DFT results

scheelite-type CaMoO4 (space group I41/a), +2.25% shear strain between [110] and [001] by GGA-PBEsol => theoretical E_gap 3.4 eV; vs expt.: unstrained CaMoO4 (I41/a): band gap = 4.76 eV (single crystal, optical absorption edge)
C5H8BrIN2OSe (space group P-1) by HSE06+D3(BJ) => lowest ω_opt(Γ) (< 0 if imaginary) 34.46 1/cm
ordered Ca2PBr0.5I0.5 (space group R-3m) by r²SCAN => average electron effective mass 0.47 mₑ
Pt3Cu2 (space group R-3m) by LDA => DOS within ~0.2 eV of E_F 0.838 states/eV per atom
VPt7Ge2 (space group I4/mmm) by r²SCAN => DOS within ~0.2 eV of E_F 0.525 states/eV per atom, spin polarization around the Fermi energy 36.90 %, maximum site-projected spin moment 1.644 μ_B
Nb5MoSn2 (space group P-4m2), ε_biax = -1% in the (001) plane by SOGGA11 => mean atomic volume 18 Å3/atom
Ta3Mn8Zn (space group P3m1) by MACE-MPA-0 (machine-learned potential) => lowest ω_opt(Γ) (< 0 if imaginary) 67.50 1/cm
V2CrMn (space group Fm-3m) by HSE => elastic modulus C44 58.89 GPa, ν (Hill average) 0.337, longitudinal wave speed c_L in a polycrystal 7.235 km s⁻¹, transverse elastic wave velocity in the polycrystal 3.588 km s⁻¹, Debye temperature derived from elastic moduli 528.9 K
BaCo4InO7 (space group F-43m) by GGA-PBEsol => mean atomic volume 13 Å3/atom
BaBe2CdB2O6F2 (space group P-3) by GGA-PBEsol => mean atomic volume 11 Å3/atom
Ti2FeIr2CuGa2 (space group P-4m2), ordered P-4m2 structure with 100% unlike-atom pairs by BLYP => total magnetic moment per atom 0.0 μB per atom
Mn2NiIn3 (space group P4/mmm), ε_biax = +1% in the (110) plane by GGA-PBEsol => DOS within ~0.2 eV of E_F 0.641 states/eV per atom, spin polarization around the Fermi energy -20.16 %, maximum site-projected spin moment 3.149 μ_B, elastic strain energy 1.405 meV/atom, ⟨σ_∥⟩ (tension positive) 1.631 GPa
UBi2O6 (space group P-3m1), ε_biax = +3% in the (0001) plane by HISS => average electron effective mass 3.83 mₑ
delta-vanadium mononitride, pressure: 16 GPa by GGA-PBEsol => mean atomic volume 8 Å3/atom; vs expt.: VN (Fm-3m) at ambient pressure: volume = 8.82 Å³/atom (293 K, diffraction)
AuCu5 (space group P-62m) by HSE => formation enthalpy 0.0 eV/atom
Sr2Cu3O5 (space group Immm) by r²SCAN => largest O–ligand distance in the first coordination shell 2.134 angstrom
KHBr2 (space group I4/mcm), strained +4.5% in shear between [001] and [100] by optB88-vdW => theoretical direct band gap 4.898 eV
Ti4VSn3 (space group I4/mmm) by GGA-PBEsol (remark: without LO-TO splitting) => highest Γ-point phonon frequency 264 1/cm
MgSn5Te6 (space group C2/m) by r²SCAN => hole effective mass (harmonic mean over directions) 0.102 mₑ
filled skutterudite CaRu4Sb12 by GGA-PBEsol => Hill-averaged shear modulus G_H 41.42 GPa, Young's modulus E in the Hill approximation 108.6 GPa, elastic modulus C11 179.6 GPa, elastic modulus C12 53.73 GPa, elastic modulus C44 31.11 GPa, ν (Hill average) 0.311
zirconium triselenide (ZrSe3) (space group P2_1/m), ε_biax = +2% in the (001) plane by r2SCAN+D3(BJ) => a 5.534 angstrom, cell length b 3.834 angstrom, cell parameter along the c axis 9.374 angstrom, calculated density 5.527 g/cm3, average nearest-neighbor distance 2.543 angstrom, minimum first-shell distance around Zr 2.742 angstrom; vs expt.: ZrSe3 (P21/m): a = 5.415, b = 3.753, c = 9.473 Å (295 K, powder X-ray diffraction, on the paper's own axes)
K3Tl2Br5 (space group I4/mmm) by r²SCAN => average electron effective mass 0.40 mₑ
PdTeI2 (space group P2_1/m), strained +1.5% in shear between [100] and [010] by r2SCAN+D3(BJ) (remark: doubtful: this method may have relaxed the cell to another structure than the given one) => DOS within ~0.2 eV of E_F 0.071 states/eV per atom
γ′-TiNi3 by LDA => mean atomic volume 11 Å3/atom; vs expt.: TiNi3 (P63/mmc): volume = 11.67 Å³/atom (diffraction)
SrCaFeH6 (space group F-43m) by GGA-PBEsol => formation enthalpy -0.6 eV/atom
In4Ga2P5As (space group P3m1), +3% strain applied along the [1-100] axis by evGW0@r2SCAN => theoretical direct band gap 0.816 eV
ordered In0.6Al0.4P0.2Sb0.8 (space group C2), ε_biax = +3% in the (001) plane by evGW@r2SCAN => theoretical E_gap 0.8 eV
Ba2Pt2Pd2P3 (space group I-4m2), same cell size and shape as Ca2Pt2Pd2P3 by r²SCAN => average nearest-neighbor distance 2.525 angstrom, ⟨d_NN⟩ (Ba site, 15-fold coordination) 3.163 angstrom
NbWZr2S8 (space group P3m1) by PBEsol+DMFT => largest persistent d-electron local moment in the paramagnet 0.271 μ_B, maximum short-time (τ = 0) d-shell moment 1.696 μ_B, quasi-particle mass in units of the bare band mass 1.177
Al3BNAs3 (space group Cm), on the lattice of Ga3BNAs3 by r²SCAN (remark: doubtful: the result may have an error that comes from the set-up or the analysis) => average distance from the Al site to the atoms in its nearest-neighbour shell 2.260 angstrom
Al6S2OSe6 (space group Imm2) by r²SCAN => mean atomic volume 24 Å3/atom
FeSnPb2O6 (space group R-3), ordered R-3 structure with 100% unlike-atom pairs by r²SCAN => DOS within ~0.4 eV of E_F 0.213 states/eV per atom, spin polarization around the Fermi energy 98.80 %, maximum site-projected spin moment 3.462 μ_B